{"compound": "scheelite CaWO₄", "method": "SCAN", "longitudinal sound speed cl [km/s]": 4.83, "transverse sound velocity [km/s]": 2.50, "characteristic Debye temperature Θ [K]": 353, "experimental value": "longitudinal speed of sound = 4.697 km/s (tetragonal, 293 K, Hill average of measured adiabatic single-crystal elastic constants), transverse speed of sound = 2.466 km/s (tetragonal, 293 K, Hill average of measured adiabatic single-crystal elastic constants), Debye temperature = 355 K"}
{"compound": "lithium yttrium fluoride (LiYF₄)", "space_group": "I4₁/a", "method": "SCAN", "longitudinal sound speed cl [km/s]": 5.78, "transverse sound velocity [km/s]": 2.93, "characteristic Debye temperature Θ [K]": 425}
{"compound": "A15 Nb₃Al", "space_group": "Pm3̄n", "method": "r²SCAN+D4", "longitudinal sound speed cl [km/s]": 5.41, "transverse sound velocity [km/s]": 2.14, "characteristic Debye temperature Θ [K]": 268, "experimental value": "longitudinal speed of sound = 5.76 km/s (polycrystal, 300 K), Debye temperature = 290 K"}
{"compound": "rhombohedral B₄C", "method": "GGA-PBE", "longitudinal sound speed cl [km/s]": 13.7, "transverse sound velocity [km/s]": 8.44, "characteristic Debye temperature Θ [K]": 1416, "experimental value": "longitudinal speed of sound = 13.78 km/s (ceramic, hot pressed, 0.8% voids), transverse speed of sound = 8.9 km/s (300 K), Debye temperature = 1300 K (rhombohedral)"}
{"compound": "lithium palladium boride (Li₂Pd₃B)", "space_group": "P4₃32", "method": "r²SCAN", "longitudinal sound speed cl [km/s]": 4.82, "characteristic Debye temperature Θ [K]": 294, "experimental value": "Debye temperature = 228 K (calorimetric, specific heat)"}
{"compound": "theta-Fe₄Al₁₃", "space_group": "C2/m", "method": "vdW-DF2", "longitudinal sound speed cl [km/s]": 7.20, "transverse sound velocity [km/s]": 4.22, "characteristic Debye temperature Θ [K]": 565}
{"compound": "Pt", "space_group": "Fm-3m", "method": "AM05", "longitudinal sound speed cl [km/s]": 4.17, "transverse sound velocity [km/s]": 1.74, "characteristic Debye temperature Θ [K]": 238, "experimental value": "longitudinal speed of sound = 3.96 km/s (polycrystal, 293 K), transverse speed of sound = 1700 m/s, or 1.7 km/s (298 K, approximate typical value), Debye temperature = 225 K (average value)"}
{"compound": "α-Zr", "space_group": "P6₃/mmc", "method": "optB88-vdW", "longitudinal sound speed cl [km/s]": 4.60, "transverse sound velocity [km/s]": 2.20, "characteristic Debye temperature Θ [K]": 257, "experimental value": "longitudinal speed of sound = 4.65 km/s (polycrystal, 293 K), transverse speed of sound = 2.261 km/s, Debye temperature = 292 K (0 K, calorimetric, low-temperature limit)"}
{"compound": "PbTaSe2", "space_group": "P-6m2", "method": "DFT-LDA", "longitudinal sound speed cl [km/s]": 3.28, "transverse sound velocity [km/s]": 1.57, "characteristic Debye temperature Θ [K]": 162, "experimental value": "Debye temperature = 144 K (single crystal, calorimetric, low-temperature heat capacity)"}
{"compound": "Rb-Bi compound RbBi₂", "space_group": "Fd3̄m", "method": "GGA-PBE", "longitudinal sound speed cl [km/s]": 2.35, "transverse sound velocity [km/s]": 1.12, "characteristic Debye temperature Θ [K]": 111, "experimental value": "Debye temperature = 127 K (single crystal, calorimetric, low-temperature specific heat)"}
{"compound": "tetradymite-type Sb₂Te₂Se", "method": "GGA-PBEsol", "longitudinal sound speed cl [km/s]": 3.17, "transverse sound velocity [km/s]": 1.87, "characteristic Debye temperature Θ [K]": 192}
{"compound": "rutile CrO₂", "space_group": "P4₂/mnm", "method": "DFT-LDA", "longitudinal sound speed cl [km/s]": 9.30, "transverse sound velocity [km/s]": 4.88, "characteristic Debye temperature Θ [K]": 764}
{"compound": "Pd-Pb compound PdPb₂", "space_group": "I4/mcm", "method": "revTPSS", "longitudinal sound speed cl [km/s]": 3.02, "transverse sound velocity [km/s]": 1.41, "characteristic Debye temperature Θ [K]": 166, "experimental value": "Debye temperature = 152 K (calorimetric, low-temperature specific heat)"}
{"compound": "rocksalt RbF", "method": "GGA-PBE", "longitudinal sound speed cl [km/s]": 3.39, "transverse sound velocity [km/s]": 1.89, "characteristic Debye temperature Θ [K]": 217, "experimental value": "longitudinal speed of sound = 3.42 km/s (rock salt, polycrystal), transverse speed of sound = 1.82 km/s (rock salt, polycrystal), Debye temperature = 224 K (from elastic constants)"}
{"compound": "chalcopyrite AgGaS₂", "space_group": "I4̄2d", "method": "DFT-LDA", "longitudinal sound speed cl [km/s]": 4.78, "transverse sound velocity [km/s]": 2.20, "characteristic Debye temperature Θ [K]": 268, "experimental value": "Debye temperature = 255 K (single crystal)"}
{"compound": "LuNi₂B₂C", "space_group": "I4/mmm", "method": "RPBE", "longitudinal sound speed cl [km/s]": 5.74, "transverse sound velocity [km/s]": 2.94, "characteristic Debye temperature Θ [K]": 438, "experimental value": "Debye temperature = 360 K (calorimetric, specific heat)"}